Q: What does HISS give for tetragonal LuSc2ZnN (P4/mmm)?
A: The bulk modulus is 112 GPa.

Task: estimate the DFT-HSE06 result for BaPbCu2Se2F2 (P4mm).
Answer: theoretical minimum direct band gap 2.175 eV and median optical transition energy 5.339 eV

Task: estimate the DFT-PBEsol result for orthorhombic MgPd4Zn2Ga (Cmmm).
Answer: N(E) within ~0.4 eV of E_F 0.302 states/eV per atom

Task: estimate the DFT-PBEsol result for orthorhombic Pt2Al (Pnma) (+2.4% (010) biaxial strain, out-of-plane dimension fixed).
Answer: N(E) within ~0.4 eV of E_F 0.384 states/eV per atom, strain energy 23.52 meV atom⁻¹ and mean in-plane stress σ_∥ (positive = tensile) 10.18 GPa

Q: What does DFT-HSE06 give for Bi12HfO20 (I23)?
A: The theoretical energy gap is 3.5 eV.

Task: estimate the DFT-r2SCAN result for trigonal MgAl2GeO6 (P-3m1) (under biaxial strain of -1.6% in the (0001) plane).
Answer: theoretical energy gap 1.0 eV

Q: What does PET-OMat-S (machine-learned potential) give for orthorhombic Ta9Cu (Cmmm)?
A: The modulus of rigidity (Hill average) is 43.14 GPa, the modulus of elasticity (Hill average) is 120.0 GPa, the VRH Poisson's ratio is 0.391, the polycrystalline longitudinal elastic wave velocity v_l is 3.897 km/s, the polycrystalline transverse sound velocity is 1.648 km/s and the elastic-constant Debye temperature T_D is 212.9 K.

Q: What does DFT-r2SCAN give for Zr4Ni5Au3Sn4 (P-43m)?
A: The calculated density is 10.46 g/cm^3, the average nearest-neighbor distance is 2.766 Å, the unit-cell edge length a is 6.492 Å and the avg. NN distance at the Au site (8 neighbors) is 2.842 Å.

Task: estimate the DFT-r2SCAN result for monoclinic Mg2Ni2Si3 (C2/m) (under 8 GPa pressure).
Answer: maximum distance from Si to its first-shell neighbors 2.917 Å and relative volume variation -5.686 %

Task: estimate the DFT-r2SCAN result for monoclinic LaBiO4 (C2/c) (uniaxial [010] strain of -0.5%).
Answer: cell volume per atom 15 Å^3/atom

Task: estimate the LDA+SOC result for 2H-TaS2.
Answer: cell volume per atom 18 Å^3/atom
In experiments on TaS2 (P63/mmc), the volume is 19.18 Å³/atom (diffraction).

Q: What does BLYP give for trigonal BaCrV2O8 (P-3m1) (remark: doubtful: it includes the strain energy of another functional's geometry)?
A: The formation energy from the elements is -2.6 eV/atom.